First-principles data

When Co$_{3}$PdMn$_{2}$ (P3m1, #156) is calculated with PBE (remark: doubtful: the cell isn't fully relaxed), the formation energy is 0.12 eV atom⁻¹.
We ran rVV10 on In$_{5}$AlP$_{6}$ (Cm, #8) (remark: doubtful: it includes the strain energy of another functional's geometry) and found that its formation energy is -0.28 eV atom⁻¹.
When GeSb$_{2}$Te$_{4}$ (R3m, #160) is calculated with LDA, the formation energy is -0.10 eV atom⁻¹. Measurements on GeSb2Te4 (layered tetradymite-like, R-3m) find a formation enthalpy of -79.14 kJ/mol (298 K, silver-saturated, extrapolated from 455-505 K, EMF of galvanic cells).
When Hf2PtSe4Te2 (P3m1) is calculated with r2SCAN+rVV10 (remark: doubtful: it includes the strain energy of another functional's geometry), the formation energy is -0.97 eV atom⁻¹.
We ran LDA on SrCd$_{2}$P$_{2}$ (P-3m1, #164) and found that its formation energy is -0.66 eV atom⁻¹.
When GeSiN$_{2}$ (P3m1, #156) is calculated with WC (remark: doubtful: it includes the strain energy of another functional's geometry), the formation energy is -0.58 eV atom⁻¹.
When GeTe (F-43m, #216) is calculated with LAK, the formation energy is 0.24 eV atom⁻¹. In experiments on GeTe (R3m), the formation enthalpy is -33.5 kJ/mol.
When Mn$_{6}$Pt$_{5}$Cu (Pmmm, #47) is calculated with PBE (remark: doubtful), the formation energy is -0.26 eV atom⁻¹.
When B$_{6}$N$_{5}$P (P-6m2, #187) is calculated with SevenNet-l3i5 (machine-learned potential) (remark: doubtful: it includes the strain energy of another functional's geometry), the formation energy is -0.48 eV atom⁻¹.
We ran PBEsol on Mn$_{2}$PI (R-3m, #166) (remark: not the ground state) and found that its formation energy is -0.16 eV atom⁻¹.
We ran PBE on In$_{2}$PCl (R-3m, #166) and found that its formation energy is -0.32 eV atom⁻¹.
We ran PBE on Pt$_{3}$Ga$_{7}$ (Im-3m, #229) and found that its formation energy is -0.54 eV atom⁻¹.
We ran PBEsol on Na$_{2}$SnTeO$_{6}$ (R-3, #148) and found that its formation energy is -1.55 eV atom⁻¹.
When marcasite-type FeSe$_{2}$ is calculated with PBEsol, the formation energy is -0.46 eV atom⁻¹. As measured, FeSe2 (Pnnm) has a formation enthalpy of -0.3755 eV/atom (powder, 298.15 K, assessed thermochemical data).
We ran MACE-MPA-0 (machine-learned potential) on LuMnHg$_{2}$ (P4/mmm, #123) and found that its formation energy is -0.09 eV atom⁻¹.
When Ga$_{3}$AlAs$_{4}$ (Pc, #7) is calculated with optB86b-vdW (remark: doubtful: it includes the strain energy of another functional's geometry), the formation energy is -0.35 eV atom⁻¹.